Computed values

Crystal  Space group  System  Method  Remark  Result  experimental value
AgCu3Ni2Sn2  Pmm2  +0.75% [100] uniaxial strain  PET-OMat-S (machine-learned potential)  -  energy relative to the unstrained cell 0.199 meV/atom; uniaxial stress, positive in tension 0.502 GPa  -
SnGe2SiO8  Immm  +4.5% [001] uniaxial strain  HSE06@PBE  -  computed smallest direct gap 3.693 eV  -
Pb2ZrTiO6  P4mm  -  HSE  doubtful: differences from other cells or methods may come from unequal k-meshes, smearings or other settings  computed band gap 3.49 eV  -
NbS2  P-3m1  -  PBE+D3(BJ)  -  lowest optical phonon at the zone centre (negative if imaginary) 235.4 cm⁻¹  -
ScPb2AsO6  P4/mmm  -  MACE-MPA-0 (machine-learned potential)  -  lowest optical phonon at the zone centre (negative if imaginary) -238.1 cm⁻¹  -
PdGe2  Cmce  -  GGA-PBEsol  -  volume 17.1 Å³/atom  -
Ti3Cr3Al2C4  P-3m1  -  GGA-PBEsol  -  computed band gap 0.00 eV  -
Al3NPAs  Imm2  -  HSE  -  computed smallest direct gap 1.232 eV  -
KMnP  P4/nmm  at 4 GPa  GGA-PBE  not the ground state  lattice constant a 3.734 Å; lattice constant c 8.240 Å; density 3.614 g/cm³; mean distance to the nearest neighbour 2.548 Å; shortest distance from K to its first shell of neighbours 3.077 Å; longest distance from K to its first shell of neighbours 3.601 Å  KMnP (P4/nmm) at ambient pressure: a = 4.275, c = 7.668 Å (diffraction)
Gd4IrIn  F-43m  -  PBE+U  -  largest spin moment on one atom 7.030 μB  -
YLaAl2O6  P-3m1  -  MACE-MPA-0 (machine-learned potential)  without LO-TO splitting  highest zone-center phonon frequency 840 cm-1  -
MgZn2O3  Cmc21  Cmc21-type order, 44% pairs of dissimilar atoms  GGA-PBEsol  -  density 4.739 g/cm³; mean distance to the nearest neighbour 1.969 Å; lattice constant a 3.261 Å; lattice constant b 16.83 Å; lattice constant c 5.186 Å  -
ScGaO3  C2/c  -  MACE-MPA-0 (machine-learned potential)  -  lowest optical phonon at the zone centre (negative if imaginary) 53.96 cm⁻¹  -
RuIrCo2  C2/m  +0.8% [010] uniaxial strain  GGA-PBEsol  -  net magnetic moment 0.65 μB/atom  -
Pb3Mg2S3Se2  R3m  -  GGA-PBE  -  mean electron effective mass 0.32 m_e  -
Pb2ZnSSe2  I-4m2  using the Cd2ZnSSe2 cell parameters  r²SCAN  -  computed smallest direct gap 0.314 eV  -
HfNbO4  I41md  -  GGA-PBE  -  density 7.463 g/cm³; mean distance to the nearest neighbour 2.044 Å; lattice constant a 6.863 Å; lattice constant c 6.338 Å; mean distance from the Nb site to its 6 nearest neighbours 2.060 Å  -
C15 ScAl2  -  -  RPBE  -  density of states within about 0.2 eV of the Fermi level 0.608 states/eV per atom  -
PdNi7  P2/m  -1.5% biaxial strain in the (001) plane  GGA-PBEsol  -  lattice constant a 4.242 Å; lattice constant b 2.479 Å; lattice constant c 8.321 Å; density 9.976 g/cm³; mean distance to the nearest neighbour 2.435 Å; shortest distance from Pd to its first shell of neighbours 2.457 Å  -
β-TeO3  -  +3.38% shear deformation between [0001] and [11-20]  GGA-PBE  -  lowest optical phonon at the zone centre (negative if imaginary) 171.7 cm⁻¹  -
LiGaO2  P4/mmm  -  GGA-PBEsol  -  energy relative to the R-3m order 157.9 meV/atom  -
SrPtCoAs2  P21/c  -  GGA-PBE  -  formation energy -0.63 eV/atom  -
Ca2CdSnF8  P4mm  -  PET-MAD-S 1.6+D3(BJ) (machine-learned potential)  -  lowest optical phonon at the zone centre (negative if imaginary) -95.54 cm⁻¹  -
GaAl5P3As3  P3m1  -  r²SCAN  -  computed band gap 1.69 eV  -